* tetragonal strontium titanium trioxide (I4/mcm, No. 140): DFT-HSE06 calculated band gap E_g 3.44 eV; vs lab value: band gap = 3.26 eV (perovskite, single crystal, 3 K, optical absorption)
* Si2Ge2H, sheet, fluorine replacing the outermost hydrogen: HSE06@PBE calculated band gap E_g 1.15 eV
* gray As (R-3m): r²SCAN+rVV10 calculated band gap E_g 0.00 eV; vs lab value: As (amorphous): band gap = 1.18 eV (300 K)
* alpha-PbO2-type tin(IV) oxide (Pbcn, No. 60): HSE06@PBE calculated band gap E_g 3.07 eV; vs lab value: SnO2 (Pbcn): band gap = 3.74 eV (film, optical transmission)
* Ge2N2O (Cmc21, No. 36): PBE0@PBE calculated band gap E_g 4.83 eV
* ZnHgIn4S8 (F-43m, No. 216): HSE06@PBE calculated band gap E_g 1.59 eV
* CdMgZn2S3Se (Cm, No. 8): DFT-HSE06 calculated band gap E_g 2.87 eV
* Li2Au5 (C2/m, No. 12), (110) slab, slab thickness = 8.0 Å: PBE+rVV10L calculated band gap E_g 0.00 eV
* MgPbS2 (Pmmn, No. 59), (010) slab, slab thickness = 8.5 Å: DFT-PBEsol calculated band gap E_g 1.30 eV
* monoclinic LiYO2, (010) slab, slab thickness = 6.1 Å: DFT-PBEsol calculated band gap E_g 2.88 eV
* Mg2SnSiN4 (I-4, No. 82), (100) slab, slab thickness = 4.7 Å: HSE06@PBE calculated band gap E_g 1.68 eV
* tetragonal zirconium(IV) oxide, (100) slab, slab thickness = 21.7 Å: DFT-PBEsol calculated band gap E_g 3.53 eV; vs lab value: bulk ZrO2 (tetragonal, P42/nmc): band gap = 5.8 eV